Simulation summary

| crystal | symmetry | experiment | theory | remark | calculated band-gap energy [eV] |
|---|---|---|---|---|---|
| Mg8ZnBe7Te16 | I-4 | - | HSEsol | - | 2.75 |
| S₃Sr₂Zn | Pnma, #62 | - | hybrid DFT (HSE06) | - | 3.34 |
| GeSi7O16 | Immm | - | an optimally tuned hybrid with spin-orbit coupling | - | 8.18 |
| Ca₄O₃₂TcV₈Zr₃ | Fmm2, #42 | - | HSEsol | - | 2.80 |
| Cu₃O₄P | P-3m1, #164 | - | DD-r2SCANH with spin-orbit coupling | - | 2.82 |
| ZrMo2O8 | C2/c | - | hybrid DFT (HSE06) | - | 4.40 |
| CeNdS₂ | R-3m, #166 | - | r2SCAN+rVV10 | 4f levels left out | 0.00 |
| SbScTe₃ | Pnma, #62 | - | DD-RSH-CAM with spin-orbit coupling | - | 0.99 |
| MgO₄Se | Pnma, #62 | - | DFT (r2SCAN) | - | 4.26 |
| LuAgSe2 | P212121 | - | hybrid DFT (HSE06) | - | 2.01 |
| Hf₇O₁₆W | Fm-3m, #225 | - | DFT (r2SCAN) | - | 2.02 |
| BNbO₄ | F-43m, #216 | - | hybrid DFT (HSE06) | - | 6.19 |
| AlNb₈O₃₂Y₇ | P1, #1 | - | r2SCANh | - | 4.92 |
| MgIn2O4 | P4122 | - | hybrid DFT (HSE06) | - | 3.09 |
| CuMo₂O₈Tm | P2/c, #13 | - | hybrid DFT (HSE06) | 4f levels left out | 1.93 |
| Br₃CdRb | C2/c, #15 | - | hybrid DFT (HSE06) | - | 2.33 |
| Ba₃Nb₂O₇ | I4/mmm, #139 | - | hybrid DFT (HSE06) | - | 0.00 |
| Pb2ZnO5 | Cmcm | - | hybrid DFT (HSE06) | - | 0.83 |
| PbGaO(BO3) | Pnma | - | DFT (r2SCAN) | - | 3.72 |
| Bi₃Y₅ | P6₃/mcm, #193 | - | r2SCAN+rVV10 | - | 0.00 |
| calcite-type BFeO₃ | - | - | r2SCAN+U | - | 2.63 |
| BaP10 | Cmc21 | - | hybrid DFT (HSE06) | - | 1.97 |
| F₆MgRb₂Zn | P4/mmm, #123 | - | hybrid DFT (HSE06) | - | 7.67 |
| rock-salt CoO | - | - | hybrid DFT (HSE06) | - | 3.60 |
| SrMo5O8 | P21/c | - | hybrid DFT (HSE06) | - | 0.72 |
| ordered CdTe₀.₂₅Se₀.₇₅ | Pmm2, #25 | - | HSE06 with spin-orbit coupling | - | 1.14 |
| YScO3 | Ibca | YScO3 (phase not stated): band gap = 5.8 eV (film, co-sputtered on Ge) | hybrid DFT (HSE06) | - | 5.62 |
| Hf₄N₆Zr | Cmcm, #63 | - | hybrid DFT (HSE06) | - | 0.00 |
| AlCsSe₂ | C2/c, #15 | - | hybrid DFT (HSE06) | - | 3.59 |
| Ag₂CdSSnTe₃ | P1, #1 | - | hybrid DFT (HSE06) | - | 0.92 |
| ordered Cd₀.₅Zn₀.₅Se | P-4m2, #115 | Cd0.5Zn0.5Se (alloy, F-43m): band gap = 2.1 eV (experimental value quoted from Adachi's 2009 compilation) | hybrid DFT (HSE06) | - | 1.84 |
| CaHg₂ | P6/mmm, #191 | - | r2SCAN+rVV10 | - | 0.00 |